First-principles data

1. SrCa5SnGeO2 (space group Amm2): SevenNet-0 (machine-learned potential) cell volume per atom 22.9 Å³ per atom
2. orthorhombic tridymite (SiO$_2$) (space group C222$_1$), (110)-oriented surface, 8.8 Å film: PBEsol IP 7.19 eV; vs experiment: SiO2 (amorphous): ionisation energy 9.4 eV
3. monoclinic SnSiGe$_4$N$_8$ (space group Pm): PBEsol mean clamped-ion dielectric constant 5.374, directionally averaged long-wavelength refractive index 2.318
4. α-Fe (110) surface, 9.9 Å film: PBEsol magnetic moment per atom 2.27 μ_B/atom
5. trigonal In$_2$Ga$_2$Se$_3$Te (space group P3m1), point defect In$_{\mathrm{Te}}^{0}$, 32-atom cell: PBE+D3(BJ) (remark: doubtful) total magnetic moment per cell 1 Bohr magnetons
6. orthorhombic Mg$_2$ZnO$_3$ (space group Immm), point defect V$_{\mathrm{Zn}}^{0}$, under +1.5% of biaxial strain in the (001) plane ({110} on the underlying cubic axes), 30-atom cell: PBE total magnetic moment per cell 1.99 Bohr magnetons, maximum site-projected spin moment 0.159 Bohr magnetons
7. MgMn6Sn3Ge3 (space group P-6m2): r2SCAN+rVV10 DOS near E$_F$ (about ±0.4 eV) 0.487 states/eV per atom, spin polarization near the Fermi level -0.26 %, maximum site-projected spin moment 2.849 Bohr magnetons
8. monoclinic SnSiGe (010) surface (space group Cm), 8.4 Å film, hydrogen-capped: PBE0 IP 5.36 eV
9. monoclinic Y$_2$AlSi$_2$ (space group C2/m), point defect V$_{\mathrm{Y}}^{0}$, under +1.5% of biaxial strain in the (001) plane, 35-atom cell: PBEsol average outward displacement of the defect's nearest neighbors -0.009 angstrom, max. displacement of host atoms 0.130 angstrom
10. monoclinic ordered Sb$_2$Se$_{2.5}$S$_{0.5}$ (space group Cm): PBEsol+D3 formation energy -0.30 eV per atom
11. tetragonal Ba$_2$ZrPbO$_6$ (space group I4/m): PBEsol (remark: doubtful) Debye temperature derived from elastic moduli 330.9 K
12. α-CsCl, point defect Ba$_{\mathrm{Cs}}$, 6.25% Ba: PBE (remark: doubtful: the moment doesn't fit the electron count, so bands are partly filled on this k-mesh) total magnetic moment per cell 0.780 Bohr magnetons, maximum site-projected spin moment 0.182 Bohr magnetons
13. monoclinic Cd$_2$Sn$_2$As$_3$P (space group C2): PET-OMat-S (machine-learned potential) formation energy -0.12 eV per atom
14. zinc-blende AlP (space group F-43m), (110) surface, 5.8 Å film: HSE06 calculated min. direct gap 1.231 eV; vs experiment: bulk AlP (cubic, F-43m): smallest direct gap 3.6 eV (4.2 K, at Γ point)
15. monoclinic ordered Ge$_{0.5}$Si$_{0.5}$O$_2$ (space group P2$_1$/c), point defect Cr$_{\mathrm{Ge}}$, 1 in 8: PBE substitution energy -0.65 eV
16. α-quartz GeO2 (space group P3221): PBE cell length a 5.090 angstrom, unit-cell edge length c 5.768 angstrom, ρ 4.028 g/cc, mean NN distance 1.767 angstrom, shortest interatomic distance 1.767 angstrom; vs experiment: a = 4.987, c = 5.652 Å (alpha-quartz type, 300 K, diffraction), density 4.23 g/cm³ (hexagonal, 298 K)